PtCdInZn (P4mm) was studied in GGA-PBEsol, where its lattice parameter a equals 3.549 angstrom, its unit cell dimension c equals 5.608 angstrom, its crystallographic density D_x equals 11.46 g/cm³ and its mean nearest-neighbor separation equals 2.778 angstrom.
Within PET-OMAD-S (machine-learned potential), B4 magnesium oxide (at 1.5 GPa) is found to have a mean atomic volume of 11.0 Å^3/atom. Experiment gives MgO (Fm-3m) at ambient pressure a volume of 9.44 Å³/atom (diffraction).
TiMg (P-6m2) was studied in DFT-LDA, where its mean atomic volume equals 17.8 Å^3/atom.
PbCo₂CO (Fmmm) was studied in GGA-PBE, where its mean atomic volume equals 15.5 Å^3/atom.
Within MACE-MPA-0+D3(BJ) (machine-learned potential), IGZO (InGaZnO₄) (R3m) is found to have a mean atomic volume of 12.0 Å^3/atom.
Within r²SCAN+rVV10, SnGe₂Sb₂S₆ (R3m) is found to have a crystallographic density D_x of 4.498 g/cm³, a mean nearest-neighbor separation of 2.605 angstrom, a lattice parameter a of 3.787 angstrom, a unit cell dimension c of 62.40 angstrom and a mean radius of the first coordination shell around the sulfur site of 2.716 angstrom.
Within GGA-PBEsol, Mn₂AlBi₃ (P-6m2) (at 9 GPa) is found to have a N(E) within ~0.2 eV of E_F of 0.979 states/eV per atom, a spin polarisation near the Fermi level of -58.36 % and a highest spin moment of any atom of 2.653 μ_B.
ordered Cd₀.₅Zn₀.₅S₀.₅Se₀.₅ (Pmm2) (at 1 GPa) was studied in LDA (VWN), where its hole conductivity effective mass (directional harmonic mean) equals 0.216 mₑ.
Ga₃P₂As (P3m1) (on the lattice of Al3P2As) was studied in HSE06@PBE, where its computed direct gap E_g,dir equals 1.989 eV.
Within HSE, LaAgOSe (P3m1) is found to have a computed direct gap E_g,dir of 0.917 eV.
Within HSE06@PBE, CuPt-type In₀.₅Ga₀.₅P (at 1 GPa) is found to have a computed E_g of 1.53 eV. Measurements on In0.5Ga0.5P (CuPt-ordered, R3m) at ambient pressure find a band gap of 1.85 eV (298 K, ordered alloy, smallest gap observed).
Within GGA-PBE, NaLaHf₂O₆ (P4/mmm) is found to have a computed direct gap E_g,dir of 3.742 eV.